When ordered Ta0.5Nb0.5C in R-3m (-1.5% uniaxial strain along [1-100]) is calculated with r2SCAN, the density of states within about 0.2 eV of the Fermi energy is 0.318 states/eV per atom and the mean Fermi speed is 7.892 10⁵ m/s.

When Al3Pt in P4/mmm is calculated with revTPSS, the density of states within about 0.2 eV of the Fermi energy is 0.326 states/eV per atom and the mean Fermi speed is 8.419 10⁵ m/s.

When pyrochlore Lu2Hf2O7 in Fd-3m is calculated with SevenNet-0 (machine-learned potential), the incompressibility is 181 GPa.

We ran PBE on BaMgO6Ti2 in Amm2 (remark: without LO-TO splitting) and found that its ω_max(Γ) is 791 cm^-1.

We ran MACE-MPA-0 (machine-learned potential) on GaInO6Sc2 in R3 and found that its shear modulus (VRH average) is 72.60 GPa, its E_Hill is 190.2 GPa, its elastic tensor component C11 is 281.7 GPa, its elastic tensor component C12 is 138.5 GPa, its elastic tensor component C13 is 104.0 GPa and its elastic tensor component C33 is 249.8 GPa.

When HfO8Ti2Zr in Cm (-2% uniaxial strain along [010]) is calculated with HSE06, the calculated smallest direct gap is 5.155 eV.

In experiments on Tl3AsSe3 (R3m), the volume is 28.50 Å³/atom (diffraction). When thallium arsenic selenide in R3m is calculated with WC, the mean atomic volume is 27.6 Å³/atom.

When GaAlN2 in R-3m (-1% biaxial strain in the (0001) plane) is calculated with revPBE+D3, the mean atomic volume is 8.8 Å³/atom.

When CuFe (alloy, Fm-3m) is measured, the formation enthalpy is 25.99 kJ/mol (DSC heat of decomposition into Fe and Cu). We ran SCAN on CuFe in P-6m2 (remark: doubtful: it includes the strain energy of another functional's geometry) and found that its formation enthalpy is 0.14 eV atom⁻¹.

When rock-salt calcium monosulfide in Fm-3m (-0.75% biaxial strain in the (001) plane) is calculated with r2SCAN (remark: doubtful), the average electron effective mass is 0.42 mₑ.

We ran vdW-DF-cx on Ba2Br2O in Ibam (on the lattice of Ba2OI2) (remark: without LO-TO splitting) and found that its ω_max(Γ) is 394 cm^-1.

When an isolated sheet of HSbSe2Sr (on the lattice of SrSbSe2F) is calculated with PBE, the work function is 4.68 eV.

When CoF4Mn in Cmmm (+1.6% uniaxial strain along [100]) is calculated with PBEsol, the longest F bond length in the first coordination shell is 2.111 Å and the average lateral strain is -0.372 %.

Experiment gives W0.75Mo0.25S2 (alloy, P63/mmc) an optical gap of 1.9 eV (1 layer, reflectance contrast at room temperature). We ran HSE06@PBE on ordered W0.75Mo0.25S2 in P-6m2 and found that its calculated smallest direct gap is 2.070 eV.

We ran PBEsol on HgMg3S3Se in P3m1 and found that its average electron effective mass is 0.17 mₑ.

When COTiZn in R3m (+1.5% biaxial strain in the (10-10) plane) is calculated with PET-OMat-S (machine-learned potential), the lowest zone-centre optic mode frequency (negative when imaginary) is 129.6 cm^-1.

We ran SevenNet-l3i5 (machine-learned potential) on dicopper tin trisulfide in Cm (+2% uniaxial strain along [100], other dimensions held) and found that its energy relative to the unstrained structure is 2.375 meV per atom and its uniaxial stress (+ tensile, − compressive) is 1.825 GPa.

We ran PBEsol on SiGe in F-43m (on the lattice of SiSn) and found that its incompressibility is 19 GPa.

We ran PBE on Li8HfO6 in R-3 (+1% uniaxial strain along [0001]) and found that its average lateral strain is -0.229 %.

We ran r2SCAN on Al2As2Ga2PSb in Ama2 and found that its average electron effective mass is 0.16 mₑ.

We ran PBEsol on C4NbTa2V in Pmm2 (-1.5% uniaxial strain along [100]) (remark: doubtful: the average over energy may be far from the value at the Fermi level itself, and can even change the other way) and found that its density of states within about 0.2 eV of the Fermi energy is 0.401 states/eV per atom.

When CaAl2HfO6 in Imm2 is calculated with HSE06@PBE, the calculated smallest direct gap is 6.053 eV.

We ran PBEsol on CrMnPGe in Cm (remark: doubtful) and found that its formation enthalpy is -0.35 eV atom⁻¹.

When HfS8Sn3 in P2/m is calculated with PBE+D3(BJ), the mean atomic volume is 22.4 Å³/atom.